DFT results

Compound & Space group & System & Method & Remark & Result & measured \\
\hline
InS3Y4 & No. 221 & - & PBEsol & - & line resistivity at 8 nm linewidth and 300 K (square cross-section) 45.8 μΩ-cm & - \\
CN4Si2 & No. 176 & - & HSE06 & - & calculated band gap 3.7 eV & - \\
NaO3V & No. 9 & - & r²SCAN & - & cell volume per atom 11 Å³ per atom & NaO3V (Pnma): volume 13.85 Å³/atom (diffraction) \\
ZnAl2GeSb4 & I-42m & temperature: 600, bands: hse06, carriers: electrons, doping: 19 & AMSET without the carriers' screening of phonons (r²SCAN's bands fitted to HSE06's, with spin-orbit coupling) & - & fraction of electron scattering due to polar phonons in the pure crystal at 600 K 82 %; Fröhlich scattering rate for electrons in the pristine material at 600 K 8.8 per ps; thermoelectric power from AMSET for 10¹⁹ electrons/cm³ at 600 K -263 μV/K & - \\
FeP8Ru & No. 2 & - & r²SCAN & - & net magnetization 0.0 Bohr magnetons per atom & - \\
GaAl3N4 & P-4m2 & - & HSE06 & - & calculated minimum vertical gap between the valence and conduction bands 4.56 eV; calculated Eg (with SOC) 4.44 eV; density 4.03 g/cc; E_hull (compound itself excluded from the hull) 24 meV/atom & Al0.75Ga0.25N (alloy, wurtzite, P63mc): band gap 5.25 eV (film, 300 K, deep-UV photoluminescence); GaAl3N4 (alloy, P63mc): band gap 5.2 eV (film, doped, 295 K, photoluminescence) \\
AgZr3 & No. 221 & (2 2 1) surface plane & r²SCAN+rVV10 & - & surface formation energy 1.9 J/m^2 & - \\
HgS & No. 62 & - & r²SCAN+rVV10 & - & incompressibility 27 GPa & HgS (α (cinnabar), P3121): bulk modulus 19.4 GPa (298 K) \\
palmierite-type Ba3Nb2O8 & R-3m & - & r²SCAN & - & shear modulus 27 GPa; modulus of elasticity 73 GPa & - \\
BaLi2O8W2 & No. 14 & - & r²SCAN & - & heat of formation -2.6 eV atom⁻¹ & - \\
As2InK2Rb & No. 64 & - & r²SCAN+rVV10 & - & net magnetization 0.0 Bohr magnetons per atom & - \\
GaRhSe3 & No. 160 & - & r²SCAN+rVV10 & - & cell volume per atom 22 Å³ per atom & - \\
CdCl6Mg2 & No. 136 & temperature: 300 & PET-OMAD, anharmonic (SCPH), static frequency at 300 K, on a structure that the potential relaxed and DFT didn't & - & lowest static optical phonon frequency at Γ (SCPH, ML potential, 300 K) 23 1/cm & - \\
ordered Hg0.5Cd0.25Zn0.25Se & No. 121 & - & r²SCAN+rVV10 & - & cell volume per atom 27 Å³ per atom & - \\
SrNi2Ge & P63/mmc & (0001) surface, no spin & r²SCAN & - & surface formation energy 1.0 J/m^2 & - \\
FNO2 & No. 15 & (1 1 -1) surface plane & r²SCAN+rVV10 & perhaps lowered by a distortion & surface formation energy 0.1 J/m^2 & - \\
O5P2 & No. 62 & (0 1 1) surface plane & r²SCAN & - & surface formation energy 0.4 J/m^2 & - \\
Ca4O5Y & No. 87 & - & r²SCAN & - & density 3.99 g/cc; cohesive energy per atom 5.83 eV atom⁻¹; DOS(EF) 0.186 per eV per atom & - \\
ordered ZrRu2Sn0.5Ge0.5 & No. 166 & - & r²SCAN & - & incompressibility 215 GPa & - \\
BaNa2O & No. 129 & - & r²SCAN & - & phonon-limited resistivity along the most conductive direction at 300 K 5.74 μΩ-cm; ratio of the resistivity along the least conductive direction to that along the most conductive 545.74; phonon-limited resistivity at 77 K from the Ziman formula (r2SCAN) 1.61 μΩ-cm; temperature coefficient of the phonon-limited resistivity at 300 K in r2SCAN 0.352 % per K; Drude relaxation time at 300 K (r2SCAN) 40.3 fs; ħω_p (r²SCAN) 3.76 eV & - \\
Ca2NiO4 & No. 55 & - & r²SCAN & - & net magnetization 0.0 Bohr magnetons per atom & - \\
LiYTi2O6 & Pmc21 & - & r²SCAN & - & calculated band gap 3.7 eV & - \\
RuIr2O6 & P42/mnm & (103) surface & r²SCAN & - & workfunction 5.3 eV & - \\
O5TaV & No. 9 & - & r²SCAN+U, at 0 K, by one route & - & spontaneous polarization Ps 5.8 μC/cm² & - \\
SbBrCl2 & Pnma & - & HSE06+D3 & - & calculated band gap 4.3 eV & - \\
IrSb & No. 194 & - & PBEsol & - & net magnetization 0.0 Bohr magnetons per atom & - \\
Li2Ca6Sc4O11 & R-3m & - & r²SCAN & the magnetic order is undecided & net magnetization 0.0 Bohr magnetons per atom & - \\
BaO4Yb3 & No. 166 & - & r²SCAN & - & cell volume per atom 15 Å³ per atom & - \\
AgThNSe & P4/nmm & - & HSE06 & - & heat of formation -1.4 eV atom⁻¹ & - \\
Au4Cu9Sr & No. 140 & - & r²SCAN & - & incompressibility 115 GPa & - \\
MgNiO3 & No. 148 & - & r²SCAN & - & degree of cancellation of the positive thermal expansivity contribution by negative-γ phonon modes at T = 300 K (r2SCAN meta-GGA) 0.00 %; direction-averaged CLTE at 300 K (full QHA with r2SCAN) 7.1 ×10⁻⁶ K⁻¹ & - \\
SSe5 & No. 5 & - & r²SCAN & - & density 4.08 g/cc; E_hull (compound itself excluded from the hull) 18 meV/atom; cohesive energy per atom 2.58 eV atom⁻¹ & - \\